First-principles data

Ru<sub>3</sub>CoSi<sub>4</sub> (Pm), pressurized to 4 GPa; PET-OMat-S (machine-learned potential); volume per atom 13 A^3/atom
alpha-Y, pressurized to 8 GPa; DFT (PBE); volume per atom 28 A^3/atom [observed: Y (P63/mmc) at ambient pressure: volume 33.79 Å³/atom (diffraction)]
Nb<sub>2</sub>CP (Pmc2<sub>1</sub>), pressurized to 4.5 GPa; DFT (r2SCAN); volume per atom 14 A^3/atom
Cu<sub>5</sub>Pt (C2/m), +0.5% strain applied along the [001] axis; DFT (PBEsol); volume per atom 12 A^3/atom
Mo3ReS8 (Imm2), +2.4% uniaxial strain along [100]; PBE+D3(BJ); volume per atom 17 A^3/atom
Al<sub>3</sub>B<sub>5</sub>N<sub>8</sub> (Pmm2); DFT (LDA); volume per atom 10 A^3/atom
H<sub>2</sub>SeO<sub>3</sub> (P1), pressurized to 4 GPa; PBEsol+D3(BJ); volume per atom 9 A^3/atom
ordered Sn<sub>1.5</sub>Ge<sub>2.5</sub>C (Imm2), biaxially strained by +1.5% in the (001) plane; DFT (PBE); volume per atom 22 A^3/atom
rock-salt ScN (Fm-3m); DFT (LDA); volume per atom 11 A^3/atom [observed: volume 11.39 Å³/atom (diffraction)]
β-LiPb (Pm-3m), -2.4% uniaxial strain along [110]; DFT (PBEsol); volume per atom 21 A^3/atom [observed: unstrained LiPb (Pm-3m): volume 21.84 Å³/atom (diffraction)]
CaNa<sub>2</sub>NI (P4/mmm), +3% strain applied along the [100] axis; PBE+D2; volume per atom 22 A^3/atom
LuScS<sub>3</sub> (R-3c); DFT (PBE); volume per atom 24 A^3/atom
CrBiMoSb3 (Pm); DFT (PBEsol); volume per atom 23 A^3/atom
Cu<sub>2</sub>Ni (I4/mmm); revPBE; volume per atom 12 A^3/atom
Cu<sub>2</sub>LaSi<sub>2</sub> (I4/mmm); DFT (PBE); volume per atom 17 A^3/atom
SbNbO<sub>4</sub> (Pna2<sub>1</sub>), biaxially strained by +0.5% in the (001) plane; DFT (PBEsol); volume per atom 14 A^3/atom [observed: unstrained SbNbO4 (Pna21): volume 13.47 Å³/atom (diffraction)]